NdPd3S4 (Pm-3n): calculated and measured properties

Lattice constant a
- calculated, GGA-PBEsol: 6.621 Å
- experiment: 6.686 Å (powder)